{"formula": "Cu (copper)", "case": "+1.5% biaxial strain in the (110) plane", "xc": "PBEsol", "D(E) averaged from about 0.2 eV below to about 0.2 eV above EF [states/eV per atom]": 0.302, "mean Fermi velocity ⟨vF⟩ [10⁵ m/s]": 10.81, "polarization-averaged intraband plasma energy [eV]": 9.003, "ρ × λ (directional average) [10⁻¹⁶ Ω m²]": 6.603, "strain energy [meV atom⁻¹]": 4.897, "average in-plane stress (tensile positive) [GPa]": 4.314, "experiment": "unstrained Cu (Fm-3m): plasma energy 8.76 eV (Drude fit to optical data)"}
{"formula": "BiIrPb2O6", "sg": "R-3", "xc": "HSEsol", "average volume per atom [Å3/atom]": 14}
{"formula": "Ir3Pd", "sg": "R-3m", "xc": "HSE06", "calculated Eg [eV]": 0.0}
{"formula": "WV", "sg": "Pm-3m", "xc": "PBEsol", "D(E) averaged from about 0.2 eV below to about 0.2 eV above EF [states/eV per atom]": 0.789, "mean Fermi velocity ⟨vF⟩ [10⁵ m/s]": 5.956, "polarization-averaged intraband plasma energy [eV]": 7.904, "ρ × λ (directional average) [10⁻¹⁶ Ω m²]": 5.874}
{"formula": "ordered LaAlSe1.5S0.5", "sg": "Pm", "xc": "LDA", "remark": "doubtful: it includes the strain energy of another functional's geometry", "E_form [eV/atom]": -1.4}
{"formula": "GaIn2Na3O6", "sg": "C2/m", "xc": "HSE06+BSE", "n at 589 nm including e–h interaction": 2.018}
{"formula": "ordered GeS0.25Se0.5Te0.25", "sg": "R3m", "xc": "SOGGA11", "remark": "doubtful: it relaxed to a cell whose proportions differ from the given one's by over 8%", "calculated Eg [eV]": 0.0}
{"formula": "In5LiCa", "sg": "P4/mmm", "xc": "r2SCAN", "E_form [eV/atom]": -0.3}
{"formula": "CoTa4Si", "sg": "I422", "case": "-1.6% uniaxial strain along [110]", "xc": "r2SCAN+rVV10", "calculated Eg [eV]": 0.0}
{"formula": "CaSb2O6", "sg": "C2/m", "xc": "PBEsol", "average volume per atom [Å3/atom]": 14, "experiment": "CaSb2O6 (P-31m): volume 13.27 Å³/atom (294 K, diffraction)"}
{"formula": "TiMnSb", "sg": "P4/nmm", "xc": "PBEsol+DMFT", "calculated Eg [eV]": 0.0}
{"formula": "Tl3K2CsI6", "sg": "Cm", "xc": "PBEsol", "aggregate shear-wave velocity VS [km/s]": 1.035, "Debye temperature from elastic wave velocities [K]": 97.76}
{"formula": "ordered HfTe0.5Se0.5", "sg": "Pc", "xc": "RPA@r2SCAN", "mixing energy relative to HfSe and HfTe in the I41md structure [meV atom⁻¹]": 74.42}
{"formula": "RbHS (rubidium hydrosulfide)", "sg": "R3m", "case": "on the lattice of CsHS", "xc": "HSEsol", "calculated Eg [eV]": 3.8}
{"formula": "K2TeBr4I2", "sg": "I4/m", "xc": "r2SCAN", "E_form [eV/atom]": -1.2}
{"formula": "ordered Sc0.2Al0.8N", "sg": "I-4m2", "case": "-1.5% uniaxial strain along [100]", "xc": "PBEsol", "frequency of the lowest Γ-point optical mode (negative values denote imaginary frequencies) [cm⁻¹]": 133.1, "mean phonon thermal conductivity κph at a temperature of 300 K [W m⁻¹ K⁻¹]": 92.63, "in-plane (⊥ c) lattice thermal conductivity at 300 K [W m⁻¹ K⁻¹]": 119.7, "lattice thermal conductivity (κxx + κyy + κzz)/3 at 300 K with one isotope per element [W m⁻¹ K⁻¹]": 92.71}